Simulation summary

Compound, Space group, Theory, Volume [Å³/atom], experiment
Ca(OH)Cl·4H2O, "P-1, no. 2", r2SCAN+rVV10, 9, -
Nb12RuSn3, Pmmm, r2SCAN meta-GGA, 18, -
Cu3GeO4, Pmn21, r2SCAN+U, 12, -
MgCo6As3P, P-6m2, r2SCAN meta-GGA, 12, -
C12H21NO, "P-1, no. 2", r2SCAN+rVV10, 8, -
Hf2VTe6, "C2/m, no. 12", r2SCAN+rVV10, 30, -
PtAuGe3, C2/m, r2SCAN meta-GGA, 19, -
Sc2MgAl, "P4/mmm, no. 123", r2SCAN meta-GGA, 21, -
BaIrSi3, I4mm, r2SCAN meta-GGA, 19, -
Rb2InPuO6, "Fm-3m, no. 225", r2SCAN meta-GGA, 15, -
YZn2, "Fd-3m, no. 227", r2SCAN meta-GGA, 19, -
MgIn5, C2/m, r2SCAN meta-GGA, 25, -
Ta4VFe3, "Pmmm, no. 47", r2SCAN meta-GGA, 15, -
CaGe, "Cmcm, no. 63", r2SCAN meta-GGA, 25, -
K2Na2Eu4Nb2O13, "C2/c, no. 15", r2SCAN meta-GGA, 15, "volume 14.85 Å³/atom (294 K, diffraction)"
Ti4Co3, "R-3, no. 148", r2SCAN meta-GGA, 14, -